First-principles data

[DFT (r2SCAN)] rhombohedral C2SiZr in R3m: computed band gap = 1.3 eV
[DFT-PBE] rutile SnO2 in P42/mnm, +2% biaxial strain in the (001) plane (remark: without LO-TO splitting): highest zone-center phonon = 675 cm-1 [observed: unstrained SnO2 (rutile, P42/mnm): highest zone-centre phonon 777 cm⁻¹ (single crystal, B2g mode)]
[PBEsol+D3(BJ)+SOC] SnSb in P6/mmm, at 1.5 GPa: computed band gap = 0.0 eV [observed: SnSb (alloy, R-3m) at ambient pressure: band gap 0 eV (metallic, no gap)]
[DFT-PBEsol] trigonal N2SnZn in P3m1: bulk modulus = 141 GPa